Calculations on MoNi3 (Pmmn) with r2SCAN yield a density of 9.80 g/cm^3, an E_compound − E_competing phases of -16 meV per atom, a cohesion energy of 4.93 eV atom⁻¹ and a DOS at E_F of 0.76 per eV per atom. With r2SCAN, we obtain for In4SnS4 (Pa-3) a theoretical electronic band gap of 1.71 eV. Calculations on scheelite-type CaZnF4 with PBE0 yield an atomic volume of 13.0 Å³/atom. In experiments on it, the volume is 13.00 Å³/atom (diffraction). With r2SCAN's bands fitted to HSE06's (with spin-orbit coupling), we obtain for tetragonal BeAl2SiN4 (I-42m) a band gap used in the calculation (HSE06 with spin-orbit coupling) of 4.68 eV.